Simulation summary

GaInTe2 in I222, -1.5% biaxial strain parallel to (001) by GGA-PBE -> unit cell dimension a 6.901 Å, cell length b 8.272 Å, cell length c 8.615 Å, ρ_calc 5.939 g/cm³, average nearest-neighbor distance 2.893 Å, shortest Te–neighbor distance in the first coordination shell 2.685 Å
cubic SrF2 in Fm-3m by GGA-PBEsol -> total (electronic + ionic) dielectric constant 7.1; vs lab value: static permittivity 6.5 (fluorite, 298 K)
molybdenum phosphide (MoP) in P63/mmc by GGA-PBEsol -> DOS near E_F (about ±0.2 eV) 0.426 states/eV per atom, average v_F 6.028 10⁵ m/s
Ruddlesden-Popper strontium orthostannate in I4/mmm, +2% biaxial strain parallel to (001) by HSE06@PBE -> calculated direct band gap 4.657 eV; vs lab value: unstrained Sr2SnO4 (Cmce): optical gap 4.6 eV (roughly, at an unstated temperature, by optical absorption)
Mo2NbSe8W in Pmm2, -1.6% biaxial strain parallel to (010) by optB88-vdW (remark: doubtful) -> DOS near E_F (about ±0.4 eV) 0.278 states/eV per atom
Al4P2SeTe in Fmm2, pressure: 3 GPa by PET-OMat-S (machine-learned potential) -> atomic volume 20.3 Å3/atom
AsGaInSb in R3m by vdW-DF-C09 -> formation energy from the elements -0.08 eV/atom
GaAl6P7 in R3m by DFT-LDA (remark: doubtful: it includes the strain energy of another functional's geometry) -> formation energy from the elements -0.58 eV/atom
RhCu in P-6m2 by GGA-PBE -> average v_F 2.982 10⁵ m/s, energy per atom referenced to the Pmma structure -23.98 meV per atom
Ba4MgO15Zr5 in Cmmm by GGA-PBEsol -> calculated bandgap energy 2.78 eV
Co2NiSi3 in P-3m1 by GGA-PBE -> atomic volume 10.9 Å3/atom
AlC4SiTi6 in P-6m2, +3% biaxial strain in (0001), no Poisson relaxation by r²SCAN+D3(BJ)-ATM (remark: doubtful: the average over energy may be far from the value at the Fermi level itself, and can even change the other way) -> DOS near E_F (about ±0.4 eV) 0.310 states/eV per atom